First-principles data

As measured, unstrained TaV2 (Fd-3m) has a volume of 15.29 Å³/atom (diffraction). PBEsol predicts that C15 Laves phase TaV2 (-4.5% (001) biaxial strain) has a V/N of 14.0 Å3/atom.
PBEsol gives monoclinic SrNb2C2 in P2/m (-3% biaxial strain in (001), no Poisson relaxation) a density of electronic states g(E) within roughly 0.2 eV on either side of the Fermi level of 0.630 states/eV per atom, an energy relative to the unstrained structure of 25.71 meV per atom and an average in-plane stress (tensile positive) of -8.321 GPa.